Calculated properties

MnRuRhGe (F4̄3m, cubic), -3% biaxial strain in the (001) plane
functional: LDA
orbital magnetic moment of the most magnetic element: 0.044 μB
average of the two in-plane principal stresses (tension taken as positive): -6.507 GPa

V₄CrSi₃ (I4/mcm, tetragonal)
functional: r²SCAN
ΔE_f: -0.54 eV atom⁻¹

GeSi₄C₂ (R3m, rhombohedral), +1.5% biaxial strain in the (0001) plane, other dimensions held
functional: PET-OMAD-S (machine-learned potential)
strain energy per atom: 5.019 meV/atom
average of the two in-plane principal stresses (tension taken as positive): 3.605 GPa

Sr2Ag2MgO2Se2 (I4/mmm)
functional: HSE06
remark: without LO-TO splitting
highest Γ-point phonon frequency: 493 cm^-1

HfZrTi₂S₄Se₄ (C2/m, monoclinic)
functional: rev-vdW-DF2
V/N: 21.7 A^3/atom

ZrWV₂C₄ (C2/m, monoclinic)
functional: HSE03
V/N: 10.1 A^3/atom

MgCu₂O₃ (Pmmn, orthorhombic), +0.5% uniaxial strain along [100]
functional: PBEsol
V/N: 9.9 A^3/atom
experimental value: unstrained MgCu2O3 (Pmmn): volume = 9.94 Å³/atom (diffraction)

Mg₂GeSiN₄ (I4̄2m, tetragonal)
functional: PBEsol
conduction-band effective mass: 0.29 mₑ